How well do first-principles methods describe K2SrNb6Cl18 (R-3)?

### Volume
| source | value | notes |
|---|---|---|
| DFT-HSE06 | 25.16 Å³/atom | calculated |
| DFT-r2SCAN | 24.67 Å³/atom | calculated |
| measured | 24.00 Å³/atom | 273 K, diffraction |